Simulation summary

B6As in No. 166 by DFT-PBEsol => calculated density 3.610 g cm⁻³, mean distance to the closest neighbouring atom 1.782 angstrom, a 6.131 angstrom, c-axis lattice parameter 11.85 angstrom, average As-site bond length (3 nearest neighbors) 1.996 angstrom; vs observed: density = 3.58 g/cm³ (rhombohedral), a = 6.142, c = 11.892 Å (rhombohedral, hexagonal axes)
Ba2SrHg3 in No. 164 by DFT-PBEsol => calculated density 8.131 g cm⁻³, mean distance to the closest neighbouring atom 3.450 angstrom, a 5.712 angstrom, c-axis lattice parameter 6.968 angstrom, mean interatomic distance between strontium and its 8 nearest neighbouring atoms 3.483 angstrom, mean interatomic distance between barium and its 8 nearest neighbouring atoms 3.498 angstrom
B3 AlSb, -3% uniaxial strain along [110] by DFT-PBEsol => calculated density 4.301 g cm⁻³, mean distance to the closest neighbouring atom 2.643 angstrom, shortest Al–neighbor distance in the first coordination shell 2.643 angstrom, maximum first-shell bond length around aluminum 2.662 angstrom, ⟨ε_⊥⟩ 0.764 %; vs observed: unstrained AlSb (F-43m): density = 4.26 g/cm³ (300 K)
HfSnSe4 in No. 82 by DFT-PBEsol => calculated density 5.614 g cm⁻³, mean distance to the closest neighbouring atom 2.520 angstrom, a 5.781 angstrom, c-axis lattice parameter 10.85 angstrom, average Se-site bond length (2 nearest neighbors) 2.535 angstrom
LaRuSi in No. 194 by DFT-PBEsol => calculated density 7.092 g cm⁻³, mean distance to the closest neighbouring atom 2.645 angstrom, a 4.099 angstrom, c-axis lattice parameter 8.628 angstrom, average Ru-site bond length (3 nearest neighbors) 2.366 angstrom
B32 LiGa by DFT-PBEsol => calculated density 4.376 g cm⁻³, mean distance to the closest neighbouring atom 2.663 angstrom, a 6.151 angstrom, average Ga-site bond length (8 nearest neighbors) 2.663 angstrom; vs observed: a = 6.2 Å (NaTl type)
zinc blende BeSe by DFT-PBEsol => calculated density 4.345 g cm⁻³, mean distance to the closest neighbouring atom 2.219 angstrom, a 5.124 angstrom, average Se-site bond length (4 nearest neighbors) 2.219 angstrom; vs observed: density = 4.315 g/cm³ (sphalerite), a = 5.14 Å (cF8)
L10 PdZn in No. 123 by DFT-PBEsol => calculated density 10.39 g cm⁻³, mean distance to the closest neighbouring atom 2.628 angstrom, a 2.864 angstrom, c-axis lattice parameter 3.349 angstrom, average Pd-site bond length (12 nearest neighbors) 2.706 angstrom; vs observed: a = 2.899, c = 3.346 Å (diffraction)
TaAl3 in No. 123 by DFT-PBEsol => calculated density 6.630 g cm⁻³, mean distance to the closest neighbouring atom 2.781 angstrom, a 2.781 angstrom, c-axis lattice parameter 8.480 angstrom, average Al-site bond length (8 nearest neighbors) 2.832 angstrom; vs observed: TaAl3 (I4/mmm): density = 7.02 g/cm³ (given as specific gravity)
rock salt LaSb in No. 225, -3% biaxial strain in the (001) plane by DFT-PBEsol => calculated density 6.810 g cm⁻³, mean distance to the closest neighbouring atom 3.130 angstrom, shortest La–neighbor distance in the first coordination shell 3.130 angstrom, maximum first-shell bond length around lanthanum 3.245 angstrom, (001) out-of-plane strain 0.578 %
NiAs-type NiSb by DFT-PBEsol => calculated density 8.900 g cm⁻³, mean distance to the closest neighbouring atom 2.564 angstrom, a 3.915 angstrom, c-axis lattice parameter 5.072 angstrom, average Sb-site bond length (6 nearest neighbors) 2.592 angstrom; vs observed: density = 8.74 g/cm³ (breithauptite, X-ray density), a = 3.942, c = 5.155 Å (NiAs type (B8), 50 at.% Sb)
ordered Hf0.75Zr0.25N in No. 221 by DFT-PBEsol => calculated density 12.32 g cm⁻³, mean distance to the closest neighbouring atom 2.257 angstrom, a 4.514 angstrom, average Zr-site bond length (6 nearest neighbors) 2.257 angstrom
TiTaCN in No. 123 by DFT-PBEsol => calculated density 10.35 g cm⁻³, mean distance to the closest neighbouring atom 2.159 angstrom, a 3.078 angstrom, c-axis lattice parameter 4.317 angstrom, average Ti-site bond length (6 nearest neighbors) 2.171 angstrom
TiTaAl2 in No. 123 by DFT-PBEsol => calculated density 7.300 g cm⁻³, mean distance to the closest neighbouring atom 2.807 angstrom, a 2.807 angstrom, c-axis lattice parameter 8.165 angstrom, average Ta-site bond length (12 nearest neighbors) 2.846 angstrom
ZnHg3S4 in P-43m by DFT-PBEsol => calculated density 6.960 g cm⁻³, mean distance to the closest neighbouring atom 2.414 angstrom, a 5.746 angstrom, mean interatomic distance between zinc and its 4 nearest neighbouring atoms 2.337 angstrom, mean interatomic distance between mercury and its 4 nearest neighbouring atoms 2.543 angstrom
TiNb2CN2 in No. 139 by DFT (r2SCAN) => calculated density 7.127 g cm⁻³, mean distance to the closest neighbouring atom 2.126 angstrom, a 3.094 angstrom, c-axis lattice parameter 13.32 angstrom, average Ti-site bond length (6 nearest neighbors) 2.199 angstrom
ordered ZnTe0.75S0.25 in No. 215 by DFT-PBEsol => calculated density 5.487 g cm⁻³, mean distance to the closest neighbouring atom 2.471 angstrom, a 5.894 angstrom, mean interatomic distance between tellurium and its 4 nearest neighbouring atoms 2.612 angstrom, mean interatomic distance between sulfur and its 4 nearest neighbouring atoms 2.386 angstrom
antifluorite Li2Se in Fm-3m by DFT-PBEsol => calculated density 2.933 g cm⁻³, mean distance to the closest neighbouring atom 2.575 angstrom, a 5.946 angstrom, average Se-site bond length (8 nearest neighbors) 2.575 angstrom; vs observed: density = 2.91 g/cm³, a = 6.002 Å (antifluorite)
Sc2YN3 in I4/mmm by DFT-PBEsol => calculated density 4.961 g cm⁻³, mean distance to the closest neighbouring atom 2.215 angstrom, a 3.274 angstrom, c-axis lattice parameter 13.79 angstrom, average Y-site bond length (6 nearest neighbors) 2.335 angstrom
fcc Ca by DFT-PBEsol => calculated density 1.639 g cm⁻³, mean distance to the closest neighbouring atom 3.858 angstrom, a 5.456 angstrom, average Ca-site bond length (12 nearest neighbors) 3.858 angstrom; vs observed: density = 1.55 g/cm³ (fc cubic, 293 K), a = 5.582 Å (293 K)
WRu2 in No. 139 by DFT (r2SCAN) => calculated density 14.87 g cm⁻³, mean distance to the closest neighbouring atom 2.685 angstrom, a 2.727 angstrom, c-axis lattice parameter 11.59 angstrom, average W-site bond length (12 nearest neighbors) 2.751 angstrom
CaBe2Sb2 in No. 164 by DFT-PBEsol => calculated density 4.632 g cm⁻³, mean distance to the closest neighbouring atom 2.619 angstrom, a 4.160 angstrom, c-axis lattice parameter 7.214 angstrom, average Sb-site bond length (4 nearest neighbors) 2.508 angstrom
Na in P63/mmc by DFT-PBEsol => calculated density 1.075 g cm⁻³; vs observed: density = 1.009 g/cm³ (hcp, 5 K, X-ray)
LuTiN2 in No. 123 by DFT-PBEsol => calculated density 9.349 g cm⁻³, mean distance to the closest neighbouring atom 2.223 angstrom, mean interatomic distance between lutetium and its 6 nearest neighbouring atoms 2.233 angstrom, mean interatomic distance between titanium and its 6 nearest neighbouring atoms 2.233 angstrom
MgAl in No. 227 by DFT-PBEsol => calculated density 2.236 g cm⁻³, mean distance to the closest neighbouring atom 2.914 angstrom, a 6.729 angstrom, average Mg-site bond length (8 nearest neighbors) 2.914 angstrom
CoAl4 in I4/m by DFT-PBEsol => calculated density 3.994 g cm⁻³, mean distance to the closest neighbouring atom 2.641 angstrom, a 6.066 angstrom, c-axis lattice parameter 3.771 angstrom, average Co-site bond length (12 nearest neighbors) 2.684 angstrom
LiInSe2 in No. 166 by DFT-PBEsol => calculated density 5.502 g cm⁻³, mean distance to the closest neighbouring atom 2.758 angstrom, a 3.897 angstrom, c-axis lattice parameter 19.26 angstrom, average Li-site bond length (6 nearest neighbors) 2.775 angstrom; vs observed: LiInSe2 (orthorhombic, Pna21): density = 4.47 g/cm³
B11 TiAg by DFT-PBEsol => calculated density 7.800 g cm⁻³, mean distance to the closest neighbouring atom 2.819 angstrom, a 2.872 angstrom, c-axis lattice parameter 8.039 angstrom, average Ag-site bond length (12 nearest neighbors) 2.881 angstrom; vs observed: a = 2.903 Å
ordered Mo0.5W0.5Si2 in No. 65 by DFT-PBEsol => calculated density 8.150 g cm⁻³, mean distance to the closest neighbouring atom 2.590 angstrom, a 4.520 angstrom, b 7.818 angstrom, c-axis lattice parameter 4.522 angstrom, average Mo-site bond length (10 nearest neighbors) 2.606 angstrom
delta-Pd2Al3 in No. 164 by DFT-PBEsol => calculated density 6.183 g cm⁻³, mean distance to the closest neighbouring atom 2.532 angstrom, a 4.200 angstrom, c-axis lattice parameter 5.164 angstrom, average distance from the Al site to the atoms in its nearest-neighbour shell 2.743 angstrom; vs observed: density = 6.132 g/cm³ (X-ray), a = 4.216, c = 5.166 Å (hexagonal, X-ray diffraction)
SiTi3N2 in No. 38 by DFT-PBEsol => calculated density 4.151 g cm⁻³, mean distance to the closest neighbouring atom 2.082 angstrom, a 2.944 angstrom, b 5.501 angstrom, c-axis lattice parameter 9.866 angstrom, average Si-site bond length (3 nearest neighbors) 2.703 angstrom
RhAg in P3m1 by DFT-PBEsol => calculated density 11.66 g cm⁻³, mean distance to the closest neighbouring atom 2.676 angstrom, a 2.746 angstrom, c-axis lattice parameter 9.189 angstrom, average Ag-site bond length (12 nearest neighbors) 2.805 angstrom